AM05 gives ZnIn₂Ba₃ in P4/mmm (remark: doubtful) a density of states N(E) averaged over approximately EF ± 0.2 eV of 0.768 states/eV per atom.

revTPSS predicts that iridium oxide in P4₂/mnm (uniaxial [100] strain of +2%, laterally clamped) has a density of states N(E) averaged over approximately EF ± 0.2 eV of 0.518 states/eV per atom, a strain energy of 3.752 meV per atom and a uniaxial stress (tension positive) of 6.129 GPa.

HSE03 predicts that ScLa₄ in R3̄m (at a pressure of 1 GPa) has a density of states N(E) averaged over approximately EF ± 0.2 eV of 1.241 states/eV per atom.

HSE06 gives ZnAuNiY in R3m (+2.25% biaxial strain parallel to (0001)) a density of states N(E) averaged over approximately EF ± 0.2 eV of 0.458 states/eV per atom, a Fermi velocity averaged over the Fermi surface of 6.633 10⁵ m/s, a strain energy of 8.520 meV per atom and an average in-plane stress (tensile positive) of 3.267 GPa.

PBEsol+U predicts that ScCeSi in I4/mmm has a density of states N(E) averaged over approximately EF ± 0.2 eV of 3.090 states/eV per atom, a spin polarization ratio near the Fermi energy of 49.79 % and a maximum local spin moment of 0.674 μ_B. Experimentally, ScCeSi (P-1) has an ordered moment of 1.51 μB (for Ce, 1.5 K, neutron powder diffraction).

r²SCAN+rVV10 gives Ta4Pd5Au in Cmmm a density of states N(E) averaged over approximately EF ± 0.2 eV of 0.571 states/eV per atom.

optPBE-vdW gives NbHfZrN₃ in P3m1 (ε_biax = -2.25% in the (0001) plane, all other strains zero) a density of states N(E) averaged over approximately EF ± 0.2 eV of 0.346 states/eV per atom, a strain energy of 24.02 meV per atom and an average in-plane stress (tensile positive) of -15.17 GPa.

PBEsol+SOC gives CdCo₃N in Pm3̄m a density of states N(E) averaged over approximately EF ± 0.2 eV of 1.048 states/eV per atom, a maximum local spin moment of 1.051 μ_B and a max. abs. orbital moment on a single atom of 0.083 μ_B.

PBEsol predicts that D019 lanthanum trialuminide (remark: doubtful) has a density of states N(E) averaged over approximately EF ± 0.2 eV of 0.321 states/eV per atom.

HSE06 predicts that Ga₄PNSb₂ in Amm2 has a density of states N(E) averaged over approximately EF ± 0.2 eV of 0.195 states/eV per atom, an isotropic shear modulus μ (Hill approximation) of 25.56 GPa, a Young's modulus (Voigt–Reuss–Hill average) of 68.56 GPa, a Hill-averaged Poisson ratio of 0.341, a hardness (Vickers, empirical estimate) of 3.860 GPa and a vL (polycrystal) of 4.415 km s⁻¹.

HSE06 predicts that ZrY₂LaO in P4/mmm has a density of states N(E) averaged over approximately EF ± 0.2 eV of 0.892 states/eV per atom.

HSE06 gives In₂Cu₃Te₂ in R3̄m a density of states N(E) averaged over approximately EF ± 0.2 eV of 0.199 states/eV per atom.

LDA predicts that Nb2WMo in P4mm has a density of states N(E) averaged over approximately EF ± 0.2 eV of 0.563 states/eV per atom and a Fermi velocity averaged over the Fermi surface of 7.728 10⁵ m/s.

LDA gives dimanganese boride in I4/mcm a density of states N(E) averaged over approximately EF ± 0.2 eV of 0.780 states/eV per atom.

HSE12s gives VTaSc₆O₂ in Fm3̄m a density of states N(E) averaged over approximately EF ± 0.2 eV of 0.648 states/eV per atom, a spin polarization ratio near the Fermi energy of -33.49 % and a maximum local spin moment of 3.137 μ_B.

PBEsol predicts that Sc₃CoN in Pm3̄m has a density of states N(E) averaged over approximately EF ± 0.2 eV of 1.301 states/eV per atom, a spin polarization ratio near the Fermi energy of -0.51 %, an isotropic shear modulus μ (Hill approximation) of 42.92 GPa, a Young's modulus (Voigt–Reuss–Hill average) of 114.6 GPa, a single-crystal elastic constant C11 of 151.2 GPa and a single-crystal elastic constant C12 of 98.36 GPa.

MS2 gives Ni₃W in Pm3̄n a density of states N(E) averaged over approximately EF ± 0.2 eV of 0.294 states/eV per atom.

PBEsol predicts that TaV2Mo5 in I4/mmm (on the lattice of TaNb2Mo5) has a density of states N(E) averaged over approximately EF ± 0.2 eV of 0.587 states/eV per atom.

HSE06 gives AlNiGe in F4̄3m (+0.8% uniaxial strain parallel to [110]) a density of states N(E) averaged over approximately EF ± 0.2 eV of 0.271 states/eV per atom, a Fermi velocity averaged over the Fermi surface of 11.15 10⁵ m/s, a strain energy of 0.173 meV per atom and a uniaxial stress (tension positive) of 0.926 GPa.

PBEsol predicts that AgCoMg₂ in P4/mmm (constrained to the Mg₂PtAg lattice) has a density of states N(E) averaged over approximately EF ± 0.2 eV of 0.853 states/eV per atom, a spin polarization ratio near the Fermi energy of -42.41 % and a maximum local spin moment of 0.270 μ_B.

PBEsol predicts that NiLaCa in Cmcm has a density of states N(E) averaged over approximately EF ± 0.2 eV of 0.884 states/eV per atom, an isotropic shear modulus μ (Hill approximation) of 12.03 GPa, a Young's modulus (Voigt–Reuss–Hill average) of 32.26 GPa, a Hill-averaged Poisson ratio of 0.341, a vL (polycrystal) of 3.255 km s⁻¹ and a polycrystalline transverse sound velocity of 1.599 km s⁻¹.

HSE06 predicts that Au₂LaSrP₂ in P3̄m1 (-2.4% uniaxial strain parallel to [112̄0]) has a density of states N(E) averaged over approximately EF ± 0.2 eV of 0.299 states/eV per atom, a strain energy of 5.885 meV per atom and a uniaxial stress (tension positive) of -3.358 GPa.

r²SCAN predicts that CaLaPdZn in Amm2 has a density of states N(E) averaged over approximately EF ± 0.2 eV of 0.716 states/eV per atom, a Fermi velocity averaged over the Fermi surface of 3.462 10⁵ m/s, a direction-averaged Drude plasma frequency of 3.158 eV and a direction-averaged ρλ of 19.63 10⁻¹⁶ Ω m².

PBEsol predicts that AlCaF₆ in Fm3̄m (+0.75% uniaxial strain parallel to [111]) has a density of states N(E) averaged over approximately EF ± 0.2 eV of 1.378 states/eV per atom, a strain energy of 0.060 meV per atom and a uniaxial stress (tension positive) of 0.148 GPa.